PBE gives orthorhombic Mg14ZnSn in Amm2 a formation enthalpy of -0.02 eV/atom. PBE gives MnFe2Si in Fm-3m (-2% uniaxial strain along [111]) a net magnetization of 0.75 Bohr magnetons per atom. In the lab, unstrained MnFe2Si (Fm-3m) shows a saturation moment per atom of 0.4625 μB (2 K, spontaneous magnetization).